Ag1 Al4 (I4/m) by DFT (PBEsol) (remark: without LO-TO splitting) -> highest zone-center phonon frequency 292 cm-1
Al3 As6 Ga2 In1 (P3m1), lattice fixed to that of InGa2Al3P6 by DFT (PBEsol) (remark: without LO-TO splitting) -> highest zone-center phonon frequency 421 cm-1
TiIn3 (I4/mmm) by WC (remark: without LO-TO splitting) -> highest zone-center phonon frequency 197 cm-1
Ga2S3 (C2/m) by DFT (LDA) (remark: without LO-TO splitting) -> highest zone-center phonon frequency 411 cm-1; vs experiment: Ga2S3 (Cc): highest zone-centre phonon = 411 cm⁻¹ (powder, infrared spectroscopy)
Ge1 Hg2 P4 Sn1 (I-4) by DFT (r2SCAN) (remark: without LO-TO splitting) -> highest zone-center phonon frequency 364 cm-1
Co1 Pd3 (P4/mmm), (001) plane strained biaxially by +2%, remaining dimensions unchanged by hybrid DFT (HSE06) (remark: without LO-TO splitting) -> highest zone-center phonon frequency 223 cm-1
Ba1 O3 Sb1 (R-3), (11-20) biaxial strain, ε = -2.25% by DFT (r2SCAN) (remark: without LO-TO splitting) -> highest zone-center phonon frequency 627 cm-1; vs experiment: unstrained Ba1 O3 Sb1 (breathing-distorted cubic perovskite, Fm-3m): highest zone-centre phonon = 672 cm⁻¹ (powder, Raman scattering)
Al2 Ti5 (C2/m), 12 GPa by hybrid DFT (HSE06) (remark: without LO-TO splitting) -> highest zone-center phonon frequency 370 cm-1